Calculations on the Zn_Ga defect in ordered Al0.5Ga0.5N [P3m1] (1 out of 9) with DFT-HSE06 yield a calculated widest band gap in the vicinity of the Fermi level of 3.590 eV, a calculated E_gap (HOMO-LUMO) of 0.000 eV, a total magnetization of the cell of 0.996 μ_B and a highest spin moment of any atom of 0.163 μ_B.

With TPSSh, we obtain for AlCr2ScS6 [R3] a calculated widest band gap in the vicinity of the Fermi level of 1.454 eV, a calculated E_gap (HOMO-LUMO) of 1.454 eV and a highest spin moment of any atom of 3.000 μ_B.

With r²SCAN0, we obtain for the neutral Sb_As defect (site 1 of 2) in ordered AlP0.2As0.4Sb0.4 [R3m] (cell size N_atoms = 70) a calculated widest band gap in the vicinity of the Fermi level of 2.275 eV and a calculated E_gap (HOMO-LUMO) of 2.275 eV.

Calculations on the Mo_Si defect in sinoite (Si2N2O) (1 out of 24) with DFT-HSE06 yield a calculated widest band gap in the vicinity of the Fermi level of 3.058 eV, a calculated E_gap (HOMO-LUMO) of 3.058 eV and a total magnetization of the cell of 2 μ_B.

Calculations on Br substituting for O (5-fold site) in CaGeO3 perovskite [Pnma] (1 in 24) with DFT-HSE06 yield a calculated widest band gap in the vicinity of the Fermi level of 2.935 eV and a calculated E_gap (HOMO-LUMO) of 0.000 eV.

Calculations on the O_N defect (site 2 of 8) in ordered In0.625Ga0.25Al0.125N [P3m1] (1 out of 24) with AK13 yield a calculated widest band gap in the vicinity of the Fermi level of 0.656 eV and a calculated E_gap (HOMO-LUMO) of 0.000 eV.

Calculations on the neutral W_Mo defect (next to 3 S and 3 Te) in Mo2WS5Te [P3m1] (cell size N_atoms = 36) with r²SCANh yield a calculated widest band gap in the vicinity of the Fermi level of 0.330 eV and a calculated E_gap (HOMO-LUMO) of 0.330 eV.

With DFT-HSE06, we obtain for FeLiSi2O6 [C2/c] (remark: not the ground state) a calculated widest band gap in the vicinity of the Fermi level of 3.992 eV, a calculated E_gap (HOMO-LUMO) of 3.992 eV and a highest spin moment of any atom of 4.157 μ_B.

Calculations on the neutral V_Sb defect in Li2RbSbSe4 [I-42m] (cell size N_atoms = 64) with AM05 yield a calculated widest band gap in the vicinity of the Fermi level of 1.204 eV and a calculated E_gap (HOMO-LUMO) of 0.000 eV.

Calculations on the Sn_Pb defect (site 3 of 3) in Zr2HfPb3O9 [P3m1] (1 out of 9) with DFT-HSE06 yield a calculated widest band gap in the vicinity of the Fermi level of 3.767 eV and a calculated E_gap (HOMO-LUMO) of 3.767 eV.

Calculations on Ga2CdSe2Te2 [C2] with GW (G0W0 from r²SCAN) yield a calculated widest band gap in the vicinity of the Fermi level of 2.037 eV and a calculated E_gap (HOMO-LUMO) of 2.037 eV.

Calculations on a neutral Na-on-Be antisite in NaBeP [P63/mmc] (54-atom cell) with DD-RSH-CAM yield a calculated widest band gap in the vicinity of the Fermi level of 0.754 eV, a total magnetization of the cell of 1 μ_B and a highest spin moment of any atom of 0.120 μ_B.

Calculations on the neutral Ar_i defect in PtSrPoO6 [P312] (cell size N_atoms = 27) with SCAN (remark: doubtful) yield a calculated widest band gap in the vicinity of the Fermi level of 1.070 eV.

With r²SCAN+D3(BJ), we obtain for a neutral W-on-Te antisite (site 3 of 3) in W3MoS5Te3 [Cm] (24-atom cell) (remark: doubtful: the moment doesn't fit the electron count, so bands are partly filled on this k-mesh) a calculated widest band gap in the vicinity of the Fermi level of 0.365 eV and a calculated E_gap (HOMO-LUMO) of 0.000 eV.

When GaP (P63mc) is measured, the band gap is 2.19 eV (nanostructure, film, 10 K, photoluminescence excitation). With TM, we obtain for the Bi_Ga defect in wurtzite GaP [P6_3mc] (4.17% Bi substitution) a calculated widest band gap in the vicinity of the Fermi level of 0.804 eV and a calculated E_gap (HOMO-LUMO) of 0.804 eV.

With DFT-HSE06, we obtain for the Si_P defect (site 1 of 3) in In3P2As [P1] (1 out of 12) a calculated widest band gap in the vicinity of the Fermi level of 0.880 eV and a calculated E_gap (HOMO-LUMO) of 0.000 eV.

Calculations on the neutral V_P defect (site 4 of 7) in Al3Ga2In2P7 [R3m] (cell size N_atoms = 42) with DFT-HSE06 (remark: doubtful: a missing or small moment may come from starting with too little spin, or none) yield a calculated widest band gap in the vicinity of the Fermi level of 0.346 eV, a calculated E_gap (HOMO-LUMO) of 0.000 eV, a total magnetization of the cell of 0.000 μ_B and a highest spin moment of any atom of 0.000 μ_B.

With DFT-PBEsol, we obtain for the Sr_La defect in ZnLa2BaS5 [I4/mcm] (1 out of 8) a calculated widest band gap in the vicinity of the Fermi level of 1.464 eV and a calculated E_gap (HOMO-LUMO) of 0.000 eV.

As measured, undoped GeO2 (rutile, P42/mnm) has a band gap of 4.68 eV. With DD-PBE0, we obtain for the Sn_Ge defect in alpha-cristobalite GeO2 [P4_12_12] (1 out of 8) a calculated widest band gap in the vicinity of the Fermi level of 6.980 eV and a calculated E_gap (HOMO-LUMO) of 6.980 eV.

Calculations on the neutral V_H defect in RhSrKH6 [F-43m] (cell size N_atoms = 36) with DFT (LDA) yield a calculated widest band gap in the vicinity of the Fermi level of 1.413 eV and a calculated E_gap (HOMO-LUMO) of 0.253 eV.

When unstrained Ga2PAs (alloy, F-43m) is measured, the band gap is 2.0 eV (300 K). Calculations on Ga2PAs [P1] (under +2% of biaxial strain in the (010) plane ({110} on the underlying cubic axes)) with DFT-HSE06 yield a calculated widest band gap in the vicinity of the Fermi level of 1.621 eV and a calculated E_gap (HOMO-LUMO) of 1.621 eV.

Calculations on the neutral V_Mg defect in HfMg2O4 [Fd-3m] (cell size N_atoms = 28) with DFT-HSE06 yield a calculated widest band gap in the vicinity of the Fermi level of 4.162 eV, a calculated E_gap (HOMO-LUMO) of 0.861 eV, a total magnetization of the cell of 2 μ_B and a highest spin moment of any atom of 0.410 μ_B.

Calculations on the Pt_Nb defect in Nb2SrBa3O9 [P-3m1] (1 out of 4) with PBE0 yield a calculated widest band gap in the vicinity of the Fermi level of 3.349 eV, a calculated E_gap (HOMO-LUMO) of 0.000 eV, a total magnetization of the cell of 1 μ_B and a highest spin moment of any atom of 0.414 μ_B.

With PBEsol+D3(BJ), we obtain for the As_C defect (2-fold site) in CuK3C4N4 [R3c] (1 out of 8) a calculated widest band gap in the vicinity of the Fermi level of 2.212 eV and a calculated E_gap (HOMO-LUMO) of 0.000 eV.